First-principles data

LiNa₂Se₃ in Cm, #8 by evGW@r2SCAN -> calculated band gap 3.16 eV
cubic CdCl₃Cs in Pm3̄m, #221, under biaxial strain of +1.5% in the (001) plane by HSE06@PBE -> calculated band gap 2.91 eV; vs experiment: unstrained CdCl3Cs (P63/mmc): optical gap = 4.75 eV (optical absorption)
Ta2Mo2Se5Te3 in P3m1 by HSE -> calculated band gap 0.00 eV
Al₂Se₃ in Cm, #8 by rVV10 -> calculated band gap 1.39 eV; vs experiment: Al2Se3 (wurtzite, P63mc): band gap = 3.1 eV (298 K)
Si₇Sn in Amm2, #38 by HSE -> calculated band gap 0.76 eV
LiNO2 in Imm2 by mBJ -> calculated band gap 4.09 eV
CGeSi₁₀ in P3m1, #156 by HSE -> calculated band gap 0.00 eV
Rh2ZnGe in Fm-3m by HSE -> calculated band gap 0.00 eV